Computed values

At the DD-RSH-CAM with spin-orbit coupling level, orthorhombic niobium(V) oxynitride (space group #61) shows a theoretical band gap of 2.75 eV. In experiments on NbON (P21/c), the band gap is 2.1 eV (film).

According to Boltzmann equation in the hybrid HSE06, with Ta's mass set to 121.8, orthorhombic FeO8Pt2Ta (space group #71) (temperature: 300, mass of: Ta, mass: 121.8) has a HSE06-BTE average phonon linewidth normalized by frequency at 300 K with mass substitution on one element of 1.17 %, a relative coherence contribution to the lattice thermal conductivity at 300 K (BTE, HSE06, mass of one element modified) of 1.29 %, a relative contribution of four-phonon processes to the scattering of heat-carrying modes at 300 K, from the HSE06 Boltzmann transport equation with the atomic mass of one element modified of 4.9 % and a phonon mean free path at 50% cumulative lattice thermal conductivity at 300 K (BTE, HSE06, one element's mass changed) of 101.1 nm.

According to r2SCAN+rVV10, trigonal MoOs3Sc2 (space group #164) has a bulk modulus K of 236 GPa.

According to r2SCAN, orthorhombic CoNiPtSi6 (space group #44) has a bulk modulus K of 178 GPa.

According to r2SCAN, tetragonal La3Mn4Sn4Sr (space group #129) has a crystallographic density Dx of 6.18 g/cm^3, an energy above the convex hull of competing phases of 17 meV per atom, an E_coh of 3.87 eV atom⁻¹ and an electronic density of states at the Fermi level N(EF) of 0.11 per eV per atom.

At the r2SCAN level, tetragonal Cu14Si4Zn (space group #122) shows a shear modulus μ of 63 GPa and a Young's modulus (Y) of 168 GPa.

According to HSE06, tetragonal BePdSe2 (space group #131) has a theoretical minimum direct energy gap of 1.80 eV and a theoretical electronic band gap Eg with SOC included of 1.12 eV.

According to r2SCAN's bands fitted to HSE06's (with spin-orbit coupling), orthorhombic ordered AuIn0.5Ga0.5Te2 (space group #23) (temperature: 600, bands: hse06, carriers: holes, doping: 19) has an electronic band gap used (HSE06 hybrid functional, spin-orbit effects included) of 1.15 eV.

According to r2SCAN+U+rVV10, Co7Si6O12Cl14 (space group P-3) has a crystallographic density Dx of 3.02 g/cm^3.

According to r2SCAN+rVV10, monoclinic Ba2Er3Nb3O18Sr4 (space group #12) has a crystallographic density Dx of 6.61 g/cm^3 and an energy above the convex hull of competing phases of 15 meV per atom.

At the r2SCAN+U level, RbNaMo2O4 (space group P2/m) shows an E_f of -1.84 eV atom⁻¹.

According to Boltzmann equation in r2SCAN, cubic ordered Cd0.5Zn0.5I2 (space group #218) (temperature: 300) has a directionally averaged lattice thermal conductivity κL at 300 K from the r2SCAN phonon BTE of 0.20 W m⁻¹ K⁻¹, a 300 K lattice thermal conductivity (LTC) in the lowest-κ direction from r2SCAN Boltzmann transport calculations of 0.20 W m⁻¹ K⁻¹, a lattice thermal conductivity anisotropy ratio κ_max/κ_min at 300 K (BTE, r2SCAN) of 1.00, a mean relative phonon linewidth at 300 K (r2SCAN) of 5.1 % and a relative coherence contribution to the lattice thermal conductivity at 300 K (r2SCAN) of 36 %.

According to r2SCAN, monoclinic AlCo4Fe (space group #12) has a crystallographic density Dx of 7.74 g/cm^3, an energy above the convex hull of competing phases of 57 meV per atom, an E_coh of 4.72 eV atom⁻¹ and an electronic density of states at the Fermi level N(EF) of 0.73 per eV per atom.

At the r2SCANh level, orthorhombic AgAu2Na3Se3 (space group #62) shows a theoretical minimum direct energy gap of 2.47 eV, a theoretical electronic band gap Eg with SOC included of 2.22 eV, a crystallographic density Dx of 5.73 g/cm^3 and an energy above the convex hull of competing phases of 5 meV per atom.

According to r2SCAN, hexagonal P2SeTi3 (space group #194) has a shear modulus μ of 73 GPa and a Young's modulus (Y) of 180 GPa.

According to r2SCAN, intrinsic part, bands filled at 300 K, monoclinic AuBiCu2MgPd (space group #8) has a spin Hall conductivity (r2SCAN) of 483 ħ/e S/cm and a r²SCAN intrinsic SHC for a spin current polarized along its flow direction of 238 ħ/e S/cm.

According to r2SCAN+D4, rhombohedral Mo4P3Te2 (space group #166) has a total magnetic moment per atom of 0.00 μ_B/atom.

At the HSE06+D3 level, trigonal ClGaSe (space group #164) shows a total magnetic moment per atom of 0.00 μ_B/atom.

At the r2SCAN level, orthorhombic HfN4W2 (space group #26) shows a total magnetic moment per atom of 0.00 μ_B/atom.

According to G₀W₀@r2SCAN, with spin-orbit coupling where it matters, averaged at 300 K, over all directions, cubic BiNbO6Rb2 (space group #225) has a mean effective mass of conduction electrons from one-shot GW of 0.26 m_e.

At the HSEsol level, orthorhombic scandium sesquisulfide (space group #36) shows a theoretical minimum direct energy gap of 2.67 eV, a crystallographic density Dx of 2.97 g/cm^3 and an energy above the convex hull of competing phases of 19 meV per atom. Measurements on Sc2S3 (Fddd) find a band gap of 2.53 eV (powder, diffuse reflection spectroscopy) and a density of 2.897 g/cm³ (pycnometry).

At the r2SCAN+rVV10 level, Ba6CoSc2Ta3O18 (space group R-3m) shows a crystallographic density Dx of 7.15 g/cm^3, an energy above the convex hull of competing phases of 22 meV per atom and an E_coh of 6.76 eV atom⁻¹.

According to r2SCAN, Fe2Al (space group I4/mmm) has an E_f of -0.20 eV atom⁻¹.

At the r2SCAN level, the cubic Nd4O15Sr12(411) surface (space group #229) shows a surface energy per unit area of 0.68 J/m^2.